Computed values

Formula & Space group & Case & Method & Result & measured \\
\hline
molybdenum pentafluoride (MoF$_5$) & #12 & - & vdW-DF2 & net magnetic moment μ 0.0 Bohr magnetons per atom & - \\
BeTe & F-43m & on the r2SCAN structure & CAM-B3LYP & theoretical bandgap 5.4 eV & band gap 2.8 eV (zinc blende, 300 K, indirect, optical reflection) \\
rock salt potassium chloride & - & - & HSE06+D3 & formation enthalpy -2.2 eV atom⁻¹ & formation enthalpy -436.7 kJ/mol (sylvite, 298 K) \\
V$_4$KO$_{10}$ & #63 & - & rVV10 & unit cell dimension a 3.681 Å; b 11.587 Å; lattice parameter c 18.976 Å & a = 3.678, b = 11.612, c = 18.633 Å (diffraction, on the paper's own axes) \\